Calculated properties

LAK predicts that ordered SrCd₀.₅Zn₀.₅OTe (P3m1) has a hole effective mass (harmonic mean over directions) of 0.399 m₀.
HSE06 hybrid DFT predicts that Nb₅WCo₄ (P4/mmm) (uniaxial [001] strain of -0.75%) has a density of electronic states g(E) within roughly 0.2 eV on either side of the Fermi level of 0.671 states/eV per atom, an E(ε) − E(0) of 0.850 meV/atom and a uniaxial tensile stress (negative in compression) of -2.705 GPa.
DFT (PBEsol) gives FePd₃Au (Cmcm) a net magnetization of 0.81 μ_B/atom.
r2SCAN meta-GGA predicts that TiTa₂Mo₅ (I4/mmm) (+1.6% strain along the [110] axis, no transverse cell relaxation) has a density of electronic states g(E) within roughly 0.2 eV on either side of the Fermi level of 0.791 states/eV per atom, an E(ε) − E(0) of 3.657 meV/atom and a uniaxial tensile stress (negative in compression) of 4.931 GPa.
MS-B86bl gives TiPtIn (P6₃/mmc) a density of electronic states g(E) within roughly 0.2 eV on either side of the Fermi level of 0.632 states/eV per atom.
DFT (PBEsol) gives Ti₇Mn₂ (C2/m) an average volume per atom of 14.9 Å^3/atom.
r2SCAN meta-GGA gives ordered HfTiCdAl₀.₅Ga₀.₅ (Pmm2) a mass per unit volume of 8.792 g cm⁻³, an average distance from each atom to its closest neighbor of 2.828 angstrom, a unit-cell parameter a of 2.937 angstrom, a unit cell dimension b of 11.62 angstrom, a lattice parameter c of 8.575 angstrom and an average distance from the Cd site to its 12 nearest neighbors of 3.054 angstrom.
TM gives alpha-TiAu ((110) in-plane biaxial strain of -1.5%) an average volume per atom of 16.3 Å^3/atom. When unstrained TiAu (Pm-3m) is measured, the volume is 17.23 Å³/atom (diffraction).
r2SCAN meta-GGA predicts that B₄NP₂As (P3m1) (pressurized to 5 GPa) has a volume strain ε_V of -2.635 %.
HSE06 hybrid DFT predicts that KRb3Li4Te4 (I4mm) (-1% biaxial strain in the (001) plane) has a conduction-band effective mass of 0.25 m₀.
PET-OMat-S+D3(BJ) (machine-learned potential) predicts that Be₄CdTe₅ (I-4m2) has an enthalpy of formation of -0.29 eV per atom.
MGGAC gives ReNi₄Pd₂Zn (P-4m2) a density of electronic states g(E) within roughly 0.2 eV on either side of the Fermi level of 0.767 states/eV per atom.